Simulation summary

Formula; Space group; Case; measured; Functional; Result
MgSb2S4; Pnma; -; -; r2SCAN+rVV10; "mass per unit volume 4.14 g/cm³; E_compound − E_competing phases 4 meV/atom; cohesive energy Ec 3.53 eV per atom"
ScTi2B4C; R-3m; -; -; r2SCAN; heat of formation -1.00 eV per atom
Rh2O3(II)-type ferric oxide; Pbcn; gap: HSE06, wavelength: 193, thickness: 500; Fe2O3 (hematite, R-3c): refractive index 3.042 (at 589 nm), size of the birefringence 0.28 (at 589 nm, uniaxial negative); r2SCAN+U with independent particles and HSE06's gap, at long wavelengths; "static refractive index in the independent-particle approximation 2.42; long-wavelength birefringence in the independent-particle approximation 0.110"
Al3CrO6; R3; double counting: following, kelvin: 600; -; r2SCAN+DMFT at 600 K, paramagnetic; "maximum single-axis long-lived local moment of the paramagnetic phase from DMFT 2.93 μB; maximum DMFT instantaneous local moment √⟨m_z²⟩ 3.06 μB"
Ga3AlSb2As2; P-4m2; start: r²SCAN, carriers: holes; -; G₀W₀@r2SCAN; "mh* (G0W0, lightest direction) 0.19 mₑ; mh* (G0W0, heaviest direction) 0.50 mₑ; assured DOS mass md* for holes from G₀W₀ 0.22 mₑ; p-type Fermi surface complexity factor Nv*K* from G0W0 0.9; assured Nv*K* for holes from single-shot GW 0.9"
tetragonal TlF; P4/nmm; -; TlF (rhomb, Pbcm): formation enthalpy -325.5 kJ/mol (298 K); rev-vdW-DF2; heat of formation -1.77 eV per atom
beta-tellurium dioxide; Pbca; -; optical gap 3.7 eV (optical absorption); HSE06; "calculated Eg (direct) 3.44 eV; calculated band gap including spin-orbit coupling 3.40 eV"
LiY6Al3Se14; P3; -; -; evGW0; calculated E_gap 3.35 eV
MgBeTi2V2O8; C222_1; -; -; r2SCAN+U; E(lowest non-FM order) − E(FM) -231 meV per magnetic atom
Mg24Bi8N7; Pm-3m; -; -; r2SCAN; bulk modulus B 72 GPa
Ta2NbN3; P-62m; -; -; r2SCAN; "modulus of elasticity in shear 193 GPa; E 483 GPa"
Ba2HfTaO6; Fm-3m; (100) surface, another cut; -; r2SCAN; vacuum work function 1.96 eV